First-principles data

V₂NbCN₂ (space group #44) by r2SCAN+SOC -> average volume per atom 10.3 Å3/atom
Cs₂GeCl₅I (space group #107), (110) biaxial strain, ε∥ = +1.5%, ε⊥ = 0 by PET-OMAD-S (machine-learned potential) -> energy relative to the unstrained structure 0.949 meV/atom, mean in-plane stress σ∥ (positive = tensile) 0.313 GPa
ZrVSi (space group #129) by PBEsol -> average volume per atom 15.9 Å3/atom [experiment: volume 16.41 Å³/atom (diffraction)]
CsKSbH (space group #156) by HSE06 -> mass per unit volume 3.091 g cm⁻³, average nearest-neighbour interatomic distance 2.662 Å, cell parameter a 6.015 Å, Sb-site bond distance averaged over the first neighbor shell 1.754 Å